{"compound": "tetragonal ordered Zr₀.₅Ti₀.₅O₂", "space_group": "I4̄m2", "method": "AM05+U", "calculated E_g [eV]": 2.54, "observed": "Zr0.5Ti0.5O2 (alloy, Pbcn): band gap 3.65 eV (diffuse reflectance at room temperature)"}
{"compound": "cubic ordered CdTe₀.₇₅Se₀.₂₅", "space_group": "P4̄3m", "method": "DFT (r2SCAN)", "calculated E_g [eV]": 1.01}
{"compound": "monoclinic ZrO₂", "space_group": "P2₁/c", "system": "(001) facet, 8.0 Å thin film", "method": "HSEsol", "remark": "doubtful: the cells may differ in a second way, such as a distortion that only some of them made, so their differences needn't come from the stated change", "calculated E_g [eV]": 5.43, "observed": "bulk ZrO2 (P21/c): band gap 5.5 eV"}
{"compound": "TiSiO4", "space_group": "I-4m2", "method": "hybrid DFT (HSE06)", "calculated E_g [eV]": 3.62}
{"compound": "cubic BaNbO₃", "method": "optB88-vdW", "calculated E_g [eV]": 0.00}
{"compound": "trigonal Sn₂GeSeTe₂", "space_group": "P3m1", "system": "(112̄0) facet, 6.4 Å thin film", "method": "HSE06@PBE", "calculated E_g [eV]": 0.64}
{"compound": "tetragonal Cd₃SSe₂", "space_group": "I4̄m2", "system": "(100) facet, 4.3 Å thin film", "method": "HSE06@PBE", "calculated E_g [eV]": 2.73}
{"compound": "monoclinic ordered GeS₀.₅Se₀.₅", "space_group": "P2₁/m", "system": "freestanding sheet, 3L", "method": "rev-vdW-DF2", "calculated E_g [eV]": 1.09, "observed": "bulk GeS0.5Se0.5 (alloy, Pnma): band gap 1.28 eV (optical absorption)"}
{"compound": "monoclinic W₂Mo₂S₅Te₃", "space_group": "Cm", "system": "freestanding sheet, 2L", "method": "PBE+D3(BJ)", "calculated E_g [eV]": 1.20}
{"compound": "alpha-Al", "system": "(110) facet, 5.7 Å thin film", "method": "DFT (r2SCAN)", "calculated E_g [eV]": 0.00, "observed": "bulk Al (Fm-3m): band gap 0 eV (a metal, no gap)"}
{"compound": "orthorhombic NbPS", "space_group": "Immm", "system": "(001) facet, 11.9 Å thin film", "method": "DFT-PBEsol", "calculated E_g [eV]": 0.00, "observed": "bulk NbPS (Immm): band gap 0 eV (a metal, no gap)"}
{"compound": "hexagonal LiCuS", "space_group": "P6₃/mmc", "system": "(112̄0) facet, 3.9 Å thin film", "method": "r2SCAN+D3(BJ)", "calculated E_g [eV]": 2.69, "observed": "LiCuS (phase not stated): optical gap 2.5 eV (forbidden direct transition assumed, sputtered film, optical transmission and reflection)"}
{"compound": "GaInAsSb", "space_group": "P3m1", "system": "(11-20) surface, 6.6 Å film", "method": "DFT-PBEsol", "calculated E_g [eV]": 0.75}
{"compound": "cubic AlN", "space_group": "F4̄3m", "system": "(110) facet, 12.4 Å thin film", "method": "DFT-PBEsol", "calculated E_g [eV]": 2.72, "observed": "bulk AlN (zincblende, F-43m): band gap 5.34 eV"}
{"compound": "orthorhombic LiGe₂N₃", "space_group": "Cmc2₁", "method": "HSE06+D3(BJ)", "calculated E_g [eV]": 4.42, "observed": "band gap 3.9 eV (powder, diffuse reflectance)"}
{"compound": "rhombohedral InGaZnO₄", "space_group": "R3m", "system": "(112̄0) facet, 6.7 Å thin film", "method": "HSE06@PBE", "calculated E_g [eV]": 3.06, "observed": "bulk InGaZnO4 (R-3m): band gap 3.5 eV (single crystal)"}
{"compound": "GaTi", "space_group": "R-3m", "method": "DFT-PBEsol", "calculated E_g [eV]": 0.00}
{"compound": "trigonal ordered InTe₀.₅Se₀.₅", "space_group": "P3m1", "system": "freestanding sheet, 2L", "method": "HSE06@PBE", "calculated E_g [eV]": 1.38}
{"compound": "LiZnPTe2Se2", "space_group": "C2", "method": "HSEsol", "calculated E_g [eV]": 1.62}
{"compound": "tetragonal LaAgOS", "space_group": "P4/nmm", "system": "(100) facet, 8.1 Å thin film", "method": "DFT-PBE", "calculated E_g [eV]": 1.29}
{"compound": "rhombohedral BiSbSe₃", "space_group": "R3m", "system": "freestanding sheet, 1L nanosheet", "method": "hybrid DFT (HSE06)", "calculated E_g [eV]": 1.22}
{"compound": "trigonal ordered Sc₀.₅Al₀.₅N", "space_group": "P3m1", "system": "(112̄0) facet, 5.0 Å thin film", "method": "hybrid DFT (HSE06)", "calculated E_g [eV]": 2.69}
{"compound": "tetragonal Li₂ZnCdP₂", "space_group": "P4̄m2", "method": "DFT-PBE", "calculated E_g [eV]": 0.95}
{"compound": "In2SeS", "space_group": "P3m1", "method": "GW (G0W0@PBE)", "calculated E_g [eV]": 1.03}